DFT results

compound & space group & system & functional & remark & result & measured \\
\hline
Ir$_{4}$Ni$_{2}$Ge$_{3}$ & #38 & - & DFT (LDA) & - & formation energy -0.09 eV/atom & - \\
PbSiP$_{2}$ & #156 & +1.6% biaxial strain in the (0001) plane & PBE+D3(BJ) & - & energy relative to the unstrained cell 5.015 meV/atom; mean in-plane stress, positive in tension 1.949 GPa & - \\
barium aluminum tantalate & #123 & +2% biaxial strain in the (001) plane & DFT-r2SCAN & doubtful & hole mass (harmonic mean over directions) 1.425 m_e & - \\
GeSb2SeTe3 & R3m & +0.8% biaxial strain in the (0001) plane & rev-vdW-DF2 & doubtful & density of states within about 0.2 eV of the Fermi level 0.272 states/eV per atom & - \\
HgF & I4/mmm & - & SevenNet-0+D3(BJ) (machine-learned potential) & - & formation energy -1.20 eV/atom & formation enthalpy -485.34 kJ/mol for Hg2F2, or -1.2576 eV/atom (298 K) \\
MgAg2In & Fm-3m & -4.5% uniaxial strain along [111] & PET-MAD-S 1.6 (machine-learned potential) & - & energy relative to the unstrained cell 17.38 meV/atom; uniaxial stress, positive in tension -7.113 GPa & - \\
moissanite-6H (silicon carbide) & - & - & DFT-PBE & without LO-TO splitting & highest zone-center phonon 921 cm-1 & SiC (3C (zinc blende), F-43m): highest zone-centre phonon 797.5 cm⁻¹ (292 K, FTIR reflectance) \\
Li2GaAlO4 & Pc & - & DFT-PBEsol & doubtful & hole mass (harmonic mean over directions) 1.281 m_e & - \\
10H-zinc sulfide & #186 & +4.5% uniaxial strain along [0001] & DFT-PBE & - & computed smallest direct gap 1.768 eV & unstrained ZnS (cubic, F-43m): band gap 3.8 eV (single crystal) \\
MoW$_{3}$S$_{8}$ & #44 & -0.8% biaxial strain in the (001) plane & MACE-MPA-0+D3(BJ) (machine-learned potential) & - & energy relative to the unstrained cell 1.247 meV/atom; mean in-plane stress, positive in tension -1.436 GPa & - \\
MgSnCSe & #160 & -0.8% uniaxial strain along [11-20] & rSCAN & - & volume 21.7 Å³/atom & - \\
In$_{2}$GeSiO$_{7}$ & #8 & +1.6% biaxial strain in the (001) plane & DFT-PBEsol & - & lattice constant a 6.706 Å; lattice constant b 8.910 Å; lattice constant c 4.784 Å; density 5.272 g/cm³; mean distance to the nearest neighbour 1.767 Å; shortest distance from O to its first shell of neighbours 1.618 Å & - \\
PdMoTe4 & P-3m1 & at 1 GPa & rev-vdW-DF2 & - & computed band gap 0.00 eV & - \\
Sn$_{4}$GeSTe$_{4}$ & #160 & - & DFT-r2SCAN & doubtful: it includes the strain energy of another functional's geometry & formation energy -0.22 eV/atom & - \\
NbSeTe & - & atomically thin sheet & DFT-r2SCAN & doubtful: it includes the strain energy of another functional's geometry & formation energy -0.69 eV/atom & - \\
Zr$_{2}$Ga$_{3}$Al$_{3}$ & #119 & +0.8% biaxial strain in the (001) plane & DFT-PBEsol & - & lattice constant a 4.001 Å; lattice constant c 17.01 Å; density 5.764 g/cm³; mean distance to the nearest neighbour 2.825 Å; shortest distance from Al to its first shell of neighbours 2.829 Å; longest distance from Al to its first shell of neighbours 3.020 Å & - \\
cubic magnesium phosphide & - & - & DFT-PBE & - & density 2.044 g/cm³; mean distance to the nearest neighbour 2.546 Å; lattice constant a 12.06 Å; mean distance from the Mg site to its 4 nearest neighbours 2.593 Å & density 2.06 g/cm³ (anti-Mn2O3 type, 298 K), a = 12.04 Å (D5_3 (bixbyite type), diffraction) \\
Mg$_{7}$ZnO$_{8}$ & #10 & - & mBJ & - & computed band gap 5.75 eV & - \\
Al2Cu & P4/mmm & - & DFT-PBE & - & density of states within about 0.2 eV of the Fermi level 0.287 states/eV per atom; mean Fermi velocity 10.81 10⁵ m/s & - \\
cobalt disilicide & #64 & - & WC & - & density of states within about 0.4 eV of the Fermi level 0.292 states/eV per atom & - \\
CoMnP & #189 & +1.5% uniaxial strain along [1-100] & DFT-PBE & - & magnetic moment 1.01 μB/atom & unstrained CoMnP (Pnma): saturation moment per atom 1 μB (approximate) \\
AlGa2P3 & Imm2 & at 8 GPa & DFT-PBEsol & - & volume 18.7 Å³/atom & - \\
K2NiF4-type strontium orthostannate & #139 & +2% biaxial strain in the (001) plane & DFT-PBEsol & - & computed band gap 2.58 eV & unstrained Sr2SnO4 (Cmce): optical gap 4.6 eV (roughly, at an unstated temperature, by optical absorption) \\
Al$_{4}$TeSe$_{2}$S & #156 & - & PBE+D3(BJ) & - & formation energy -0.59 eV/atom & - \\
La3AlO6 & R-3 & - & SevenNet-0 (machine-learned potential) & without LO-TO splitting & highest zone-center phonon 547 cm-1 & - \\
Te2MoO9 & Cmmm & - & PET-MAD-S 1.6 (machine-learned potential) & - & bulk modulus 161 GPa & - \\
FeCoPtNi & Pmmm & - & DFT-PBEsol & - & density of states within about 0.2 eV of the Fermi level 0.717 states/eV per atom; spin polarisation near the Fermi level -42.48 %; largest spin moment on one atom 2.830 μB & - \\
ScBa$_{2}$BiO$_{6}$ & #123 & - & DFT-PBE & - & volume 15.6 Å³/atom & - \\
InAl2BP4 & P3m1 & - & PBEsol+D3(BJ) & - & lowest optical phonon at the zone centre (negative if imaginary) 46.02 cm⁻¹ & - \\
MnFePd$_{6}$ & #123 & on the lattice of MnFeNi6 & WC & - & density of states within about 0.2 eV of the Fermi level 0.663 states/eV per atom; spin polarisation near the Fermi level -0.30 %; largest spin moment on one atom 3.369 μB & - \\
SrPd$_{2}$Ge$_{2}$ & #139 & at 8 GPa & DFT (LDA) & - & volume 17.6 Å³/atom & - \\
SbGaNAs & Pmm2 & - & PBE+D3(BJ) & - & computed band gap 0.00 eV & - \\